DFT results

compound & space group & case & functional & shear modulus μ [GPa] & Young's modulus E [GPa] & measured \\
\hline
ScPd6Bi & Fm-3m & - & r2SCAN & 56 & 148 & - \\
HfGa4 & #139 & - & PBE & 41 & 106 & - \\
BaMgPt2Ag2 & #65 & - & r2SCAN & 31 & 81 & - \\
Li3MoO3F3 & R3 & - & r2SCAN & 38 & 95 & - \\
Hf2Nb3Co5 & #166 & - & r2SCAN & 78 & 204 & - \\
wurtzite zinc sulfide & #186 & - & r2SCAN & 35 & 92 & shear modulus = 33.3 GPa (single crystal), Young's modulus = 87.3 GPa (single crystal) \\
CaRh4Be2Ge2 & I4/mmm & - & r2SCAN & 69.5 & 179 & - \\
Ta2Ni2Os & #139 & - & r2SCAN & 106 & 282 & - \\
LiYCl2 & #194 & no spin & r2SCAN & 33 & 80 & - \\
Ca2P2S6 & P21/c & - & r2SCAN & 20 & 51 & - \\
Ca2Ni4SiP3 & #99 & - & r2SCAN & 77 & 191 & - \\
TiRh3H & #221 & - & r2SCAN & 143 & 361 & - \\